Within r2SCAN, Sc2OSe2 [Ibam] is found to have a me* along b of 0.35 mₑ, an electron mass parallel to the c-axis of 0.46 mₑ and an electron effective mass along [100] of 1.5 mₑ.
C7H12AgBrN2O7S [P-1] was studied in r2SCAN+rVV10, where its average QTAIM atomic volume of Ag equals 25.3 Å3, its average QTAIM atomic volume of C equals 8.9 Å3, its average QTAIM atomic volume of O equals 16.8 Å3, its average QTAIM atomic volume of N equals 15.9 Å3, its average QTAIM atomic volume of H equals 3.2 Å3 and its average QTAIM atomic volume of S equals 5.0 Å3.
CsCr2Cl6 (cesium chromium chloride) [P-31m] was studied in r2SCAN+U+rVV10, where its magnetization M equals 0.78 μB per atom.
C2H5N9O [P21/c] was studied in r2SCAN+rVV10, where its cell volume per atom equals 9.3 Å³/atom. In the lab, it shows a volume of 9.88 Å³/atom (200 K, diffraction).
Ba5Ag6 [Cmmm] was studied in r2SCAN, where its cell volume per atom equals 34.9 Å³/atom.
MnInGaS4 [R3m] was studied in r2SCAN+rVV10, where its mean energy of the filled gallium 4s states measured from the Fermi level equals -9.49 eV, its occupation n_4p per Ga atom equals 1.6, its occupation n_3p per S atom equals 4.7 and its mean energy of the filled sulfur 3p states measured from the Fermi level equals -4.23 eV.
Within r2SCAN, Pd5AuSb (palladium gold antimonide) [P4/mmm] is found to have a dNN(Pd–Sb) of 2.63 Å, a dNN(Pd–Au) of 2.83 Å and a minimum Pd–Pd interatomic distance of 2.83 Å.
Within r2SCAN+rVV10, C3H10N2O3 [P21/c] is found to have an a-axis hole effective mass of 3.4 mₑ and an out-of-plane hole effective mass (⊥ ab) of 40 mₑ.
Within r2SCAN, Yb2Zr4O11 [Cm] is found to have an Yb spin moment magnitude (with SOC) of 0.83 μB.
CsRbSe2 (cesium rubidium selenide) [P-62m] was studied in HSE06, where its calculated band gap equals 2.03 eV.
Within r2SCAN, Ge2 Si1 V5 [I4/mcm] is found to have a ρ × λ (worst axis) of 51.8 ×10⁻¹⁶ Ω m².
B4 Gd1 H16 K1 [P21/c] was studied in HSE06, where its calculated Eg^dir equals 5.84 eV.
PbFCl-type CaHCl was studied in GW (G0W0 from r2SCAN), where its calculated Eg^dir equals 6.45 eV, its renormalisation factor Z at the valence-band maximum equals 0.80 and its QP weight at the CBM equals 0.83.
Within r2SCAN+rVV10 shifted to the HSE06 gap, Al1 Cd1 Sb1 Se1 [R3m] is found to have an ordinary index no at 589 nm (E ⊥ c) of 3.10 and a nc(589 nm) of 3.20.
Ba2AgBiO6 (barium silver bismuth oxide) [Fm-3m] was studied in r2SCAN, where its zz component of the Ag electric-field-gradient tensor in its principal axis system equals 0.00 ×10²¹ V/m², its zz component of the Ba electric-field-gradient tensor in its principal axis system equals 0.00 ×10²¹ V/m², its zz component of the Bi electric-field-gradient tensor in its principal axis system equals 0.00 ×10²¹ V/m², its zz component of the O electric-field-gradient tensor in its principal axis system equals 17.3 ×10²¹ V/m², its EFG asymmetry parameter η at the O site equals 0.00 and its size of the O NMR quadrupolar coupling CQ equals 10.7 MHz.
Cs2LiTaSe4 (cesium lithium tantalum selenide) [Fddd] was studied in r2SCAN+rVV10, where its average QTAIM atomic volume of Cs equals 40.0 Å3, its average QTAIM atomic volume of Li equals 3.7 Å3, its average QTAIM atomic volume of Ta equals 16.0 Å3 and its average QTAIM atomic volume of Se equals 44.1 Å3.
RaUS3 (radium uranium sulfide) [Pnma] was studied in r2SCAN+rVV10, where its energy separation between the spin-up and spin-down valence band maxima equals 1.45 eV and its absolute difference between majority- and minority-spin CBM energies equals 0.92 eV.
Cl5 I1 Ti2 [Amm2] was studied in r2SCAN+U+rVV10, where its formation energy from the elements equals -1.70 eV atom⁻¹.
Within r2SCAN, the Ti-Pd-Zn compound Ti4Pd4Zn [I4/mmm] is found to have a mean imaginary part of the interband dielectric function from 800 to 2500 nm of 44.
the Zr-Mo-Pd compound Zr4MoPd3 [P4/mmm] was studied in r2SCAN, where its real part of the dielectric function at 633 nm equals -9.2 and its imaginary part of the dielectric constant at a wavelength of 633 nm equals 17.
KTiVBr6 (potassium titanium vanadium bromide) [C2/c] was studied in r2SCAN+U+rVV10, where its occupation n_4p per Br atom equals 5.5 and its occupied Br 4p band centre relative to the VBM equals -2.99 eV.
Within r2SCAN, the Ir-Au-Be compound Ir2AuBe3 [P4/mmm] is found to have a real part of the dielectric function at 633 nm of -3.7 and an imaginary part of the dielectric constant at a wavelength of 633 nm of 10.
Within r2SCAN+rVV10 shifted to the HSE06 gap, S8 Sb3 Tl3 U1 [R-3m] is found to have a n(0) of 3.40, a high-frequency dielectric constant ε∞ of 11.6, an index of refraction n for 589 nm light of 4.14, a zero-frequency electronic birefringence Δn(0) of 0.085, a birefringence Δn at 589 nm of 0.107 and a direct optical absorption onset E_onset at 1 μm⁻¹ of 1.30 eV.
Ge1 Li1 O4 Pd1 [Imma] was studied in r2SCAN, where its occupation n_4d per Pd atom equals 8.2, its occupied Pd 4d band centre relative to the VBM equals -3.56 eV, its occupation n_4s per Ge atom equals 0.6, its occupied Ge 4s band centre relative to the VBM equals -8.67 eV, its occupation n_4p per Ge atom equals 0.9 and its occupied Ge 4p band centre relative to the VBM equals -5.93 eV.
Within r2SCAN+U, CaFeTeO6 [P312] is found to have a Nv at 300 K of 1.4e+20 cm⁻³, an energy offset ΔE to the next same-spin valence band of 0.90 eV and an absolute VBM↑–VBM↓ separation of 0.79 eV.
Within r2SCAN shifted to the HSE06 gap, Li1 O4 Rb1 Te1 [I-4] is found to have a direct optical absorption onset E_onset at 1 μm⁻¹ of 5.09 eV, a calculated absorption edge offset above Eg of 0.14 eV, a direct optical absorption onset E_onset at 10 μm⁻¹ of 5.51 eV, a direct contribution to the absorption coefficient at 589 nm of 0.00 per μm and a theoretical maximum power conversion efficiency of a 0.5 μm thick solar cell from direct absorption of 0.0 %.
HgPdS2 (mercury palladium sulfide) [C2/c] was studied in r2SCAN+rVV10, where its dNN(Pd–S) equals 2.34 Å and its dNN(Hg–S) equals 2.37 Å.
Br4 Na1 Se1 [P-1] was studied in r2SCAN+rVV10, where its CBM effective mass equals 0.61 mₑ.
C26H22Br2N2O2 [P-1] was studied in HSE06, where its calculated band gap equals 2.77 eV.
HfZr3N (hafnium zirconium nitride) [Cm] was studied in r2SCAN, where its calculated band gap equals 0.00 eV.
Within HSE06, Sn2VF8 (tin vanadium fluoride) [C2/m] is found to have a calculated band gap of 2.77 eV.
Zr4Cr4Si7 (zirconium chromium silicide) [I4/mmm] was studied in r2SCAN (remark: metallic, and in good metals electrons carry most of the heat), where its bulk modulus divided by modulus of rigidity equals 1.29, its longitudinal sound velocity equals 7.03 km/s, its transverse sound velocity equals 4.34 km/s, its average elastic wave velocity vm equals 4.79 km/s, its θD equals 574 K and its minimum lattice contribution to the thermal conductivity equals 1.4 W m⁻¹ K⁻¹.